First-principles data

[AM05] Li2SbBiO6 in R3, No. 146: electron effective mass = 0.44 electron masses
[DFT-r2SCAN] Au in Fm-3m: volume = 17.6 Å³ per atom; vs measured: volume = 16.88 Å³/atom (293 K, diffraction)
[DFT-r2SCAN] VNbC2 in Fd-3m, No. 227: volume = 10.1 Å³ per atom
[DFT (LDA)] GaN in P63/mmc: volume = 14.7 Å³ per atom; vs measured: GaN (P63mc): volume = 11.52 Å³/atom (diffraction)
[DFT (LDA)] ScGeInTe4, atomically thin sheet: calculated band gap = 0.00 eV
[DFT-PBE] CrHfN2 in P4/mmm, No. 123: density of states within about 0.2 eV of the Fermi level = 0.350 states/eV per atom, mean Fermi velocity = 5.737 10⁵ m/s, spin polarisation near the Fermi level = 23.08 %, shear modulus (Hill average) = 158.9 GPa, Young's modulus (Hill average) = 390.2 GPa, elastic constant C11 = 465.2 GPa
[DFT-HSE06] InBNSb in P3m1: calculated band gap = 0.00 eV
[DFT-PBEsol] InGaAl2Sb4 in P3m1, P3m1 order with 30% unlike pairs: formation energy = -0.08 eV per atom
[SevenNet-l3i5+D3(BJ) (machine-learned potential)] Mg2GeSiO6 in Cc, No. 9: volume = 11.4 Å³ per atom
[SevenNet-0 (machine-learned potential)] ThCr2Si2-type YIr2Si2, under 3 GPa: volume = 16.4 Å³ per atom; vs measured: YIr2Si2 (P4/nmm) at ambient pressure: volume = 16.12 Å³/atom (293 K, diffraction)
[PBEsol+U] CuScO2 in P3m1, No. 156, under 4 GPa: volume = 11.6 Å³ per atom; vs measured: CuScO2 (P63/mmc) at ambient pressure: volume = 12.74 Å³/atom (290 K, diffraction)
[HSE06@PBE] Ge2SSe, atomically thin sheet: calculated band gap = 1.53 eV
[r2SCAN+rVV10] MgSn2ZnO4 in P4mm, No. 99: formation energy = -1.66 eV per atom
[DFT (LDA)] ZrW2Mo in P2/m, No. 10, [001], [010] shear strain component = +3%: density of states within about 0.2 eV of the Fermi level = 0.777 states/eV per atom, mean Fermi velocity = 5.005 10⁵ m/s
[DFT-PBEsol] FeF3 in Pm-3m, No. 221: volume = 14.4 Å³ per atom; vs measured: FeF3 (R-3c): volume = 12.98 Å³/atom (diffraction)
[DFT-PBE] Ba3Ti2PbO9 in Amm2, No. 38, under 16 GPa: longest distance from Pb to its first shell of neighbours = 2.122 Å, change in volume = -9.414 %